MgNiGe (Pnma): theory against experiment

### Volume
| source | value | notes |
|---|---|---|
| OFR2 | 14.73 Å³/atom | calculated |
| DFT-PBE | 15.3 Å³/atom | calculated |
| r²SCAN+rVV10 | 14.82 Å³/atom | calculated |
| DFT-r2SCAN | 14.95 Å³/atom | calculated |
| measured | 15.25 Å³/atom | 293 K, diffraction |